Calculated properties

formula & symmetry & system & functional & remark & result & experiment \\
\hline
trigonal Hg$_{3}$S$_{2}$Se & P$\bar{3}$m1 & - & DFT (LDA) & - & mean atomic volume 20.6 Å³/atom & - \\
WMoS3Se & - & sheet & DFT (LDA) & doubtful & conduction band minimum below the vacuum level 4.48 eV & - \\
B2NAs & P-4m2 & - & PW91 & - & mean atomic volume 9.8 Å³/atom & - \\
tetragonal ordered Sn$_{0.5}$Si$_{0.5}$C & P$\bar{4}$m2 & - & DFT (r2SCAN) & doubtful: it includes the strain energy of another functional's geometry & enthalpy of formation 0.29 eV atom⁻¹ & - \\
monoclinic HfZrTi$_{2}$O$_{8}$ & Cm & uniaxial strain ∥ [010]: -2% & DFT-PBEsol & - & mean atomic volume 13.0 Å³/atom & - \\
orthorhombic Pb$_{2}$HgSe$_{2}$Te & Immm & - & PBE+SOC & - & calculated E$_{g}$ 0.00 eV & - \\
tetragonal BaSr$_{2}$Hf$_{3}$O$_{9}$ & P4/mmm & - & optB88-vdW & doubtful & hole effective mass (harmonic mean over directions) 1.285 mₑ & - \\
GaP & - & -3% (001) biaxial strain & r2SCAN+D4 & - & mean atomic volume 19.3 Å³/atom & unstrained GaP (F-43m): volume 20.24 Å³/atom (diffraction) \\